| Formula | Space group | Case | Method | Remark | Highest-frequency Γ mode without LO–TO splitting [cm^-1] | lab value |
|---|---|---|---|---|---|---|
| InGa5P3Sb3 | P3m1 | at 1 GPa | DFT (PBEsol) | without LO-TO splitting | 353 | - |
| chalcopyrite silver gallium ditelluride | - | +3.6% shear strain between [100] and [001] | PBEsol+D3(BJ) | without LO-TO splitting | 224 | - |
| KScC2O6 | R-3 | - | vdW-DF2 | without LO-TO splitting | 1310 | - |
| ZnBi2F8 | C2/m | - | hybrid DFT (HSE06) | without LO-TO splitting | 527 | - |
| Ni5AuSn6 | R-3 | -1.5% biaxial strain in the (0001) plane | SevenNet-l3i5 (machine-learned potential) | without LO-TO splitting | 230 | - |
| Zn6STe5 | C222 | - | PET-OMAD-S (machine-learned potential) | without LO-TO splitting | 274 | - |
| AgGeP | R3m | - | DFT (r2SCAN) | without LO-TO splitting | 429 | - |
| zinc-blende beryllium selenide | F-43m | at 10 GPa | DFT (PBEsol) | without LO-TO splitting | 586 | BeSe (F-43m): highest zone-centre phonon 501 cm⁻¹ (film, Raman scattering) |
| TiRu2 | Fd-3m | on the lattice of TiCo2 | WC | without LO-TO splitting | 555 | - |
| MgCu2SiSe4 | I-42m | - | DFT (r2SCAN) | without LO-TO splitting | 408 | - |
| CaNi2Cd | R-3m | - | hybrid DFT (HSE06) | without LO-TO splitting | 227 | - |
| Ta2TiNb3 | R-3m | on the lattice of Ta2Nb3V | DFT (r2SCAN) | without LO-TO splitting | 377 | - |
| MgNb2Ru3 | P4/mmm | - | DFT (r2SCAN) | without LO-TO splitting | 341 | - |
| Sr2SI2 | R-3m | - | vdW-DF3-opt2 | without LO-TO splitting | 217 | - |
| MgLaCuZn | F-43m | - | DFT (PBEsol) | without LO-TO splitting | 202 | - |
| CoPd | P4/mmm | - | optB88-vdW | without LO-TO splitting | 220 | - |
| LiPtIn2 | Fm-3m | - | MACE-MPA-0 (machine-learned potential) | without LO-TO splitting | 292 | - |
| Ga2GeS | I-42d | at 4 GPa | PET-OMat-S (machine-learned potential) | without LO-TO splitting | 300 | - |
| Mg6CdO7 | Immm | - | DFT (r2SCAN) | without LO-TO splitting | 675 | - |
| FeGa2O4 | P-3m1 | - | rVV10 | without LO-TO splitting | 644 | - |
| Pb4GeSe3Te2 | R3m | - | PET-OMat-S (machine-learned potential) | without LO-TO splitting | 149 | - |
| Bi4SSeTe4 | Pm | - | r2SCAN+D3(BJ) | without LO-TO splitting | 203 | - |
| MgCu4P2 | P42/mnm | - | SevenNet-0 (machine-learned potential) | without LO-TO splitting | 344 | - |
| KInO2 | R-3m | - | DFT (PBEsol) | without LO-TO splitting | 468 | - |